Computed values

B1 scandium monophosphide was studied in SevenNet-0 (machine-learned potential), where its average volume per atom equals 18.8 Å³ per atom. As measured, it has a volume of 18.74 Å³/atom (diffraction).
CaNi2Si2 (space group I4/mmm, No. 139) was studied in GGA-PBE, where its average volume per atom equals 15.5 Å³ per atom.
Within GGA-PBEsol, bcc elemental sodium (at 4 GPa) is found to have an average volume per atom of 27.1 Å³ per atom. Measurements on Na (Im-3m) at ambient pressure find a volume of 37.71 Å³/atom (5 K, diffraction).
Within PET-OMat-S (machine-learned potential), Ti2Li (space group P63/mmc) is found to have an average volume per atom of 16.3 Å³ per atom.
Within PET-OMat-S (machine-learned potential), CaF2-type PtGa2 (at 6 GPa) is found to have an average volume per atom of 17.2 Å³ per atom. When PtGa2 (Fm-3m) at ambient pressure is measured, the volume is 17.21 Å³/atom (diffraction).
Within optB86b-vdW, 4H-gold is found to have an average volume per atom of 17.5 Å³ per atom. Measurements on Au (Fm-3m) find a volume of 16.96 Å³/atom (diffraction).
Within GGA-PBE, Ti2VCN2 (space group I4/mmm, No. 139) is found to have an average volume per atom of 9.5 Å³ per atom.
Within GGA-PBE, fluorite-type lutetium dihydride (space group Fm-3m, No. 225) is found to have an average volume per atom of 10.5 Å³ per atom. In the lab, LuH2 (Fm-3m) shows a volume of 10.62 Å³/atom (diffraction).
carbon (space group R-3m, No. 166) was studied in DFT-LDA, where its average volume per atom equals 8.8 Å³ per atom. When C (Fd-3m) is measured, the volume is 5.67 Å³/atom (313 K, diffraction).
Within GGA-PBE, tetragonal barium dioxide (space group I4/mmm, No. 139) is found to have an average volume per atom of 17.2 Å³ per atom. As measured, it has a volume of 16.33 Å³/atom (diffraction).
Within GGA-PBEsol, cubic trilithium bismuthide (space group Fm-3m, No. 225) is found to have an average volume per atom of 18.6 Å³ per atom.
AlAg (space group P4/nmm, No. 129) was studied in r²SCAN, where its average volume per atom equals 16.5 Å³ per atom. Experimentally, AlAg (R-3m) has a volume of 17.18 Å³/atom (diffraction).
CaGaSnH (space group P3m1, No. 156) was studied in GGA-PBEsol, where its average volume per atom equals 19.6 Å³ per atom. Experimentally, it has a volume of 20.68 Å³/atom (diffraction).
Within PET-OMAD-S (machine-learned potential), In2Si2O7 (space group C2/m) is found to have an average volume per atom of 12.1 Å³ per atom. In experiments on it, the volume is 11.89 Å³/atom (300 K, diffraction).
Within PBE+D3(BJ), AlBAs2 (space group P-4m2, No. 115) (+1% biaxial strain in the (001) plane) is found to have an average volume per atom of 18.3 Å³ per atom.
Within PET-MAD-S 1.6 (machine-learned potential), NbTi3N4 (space group P4/mmm, No. 123) is found to have an average volume per atom of 9.9 Å³ per atom.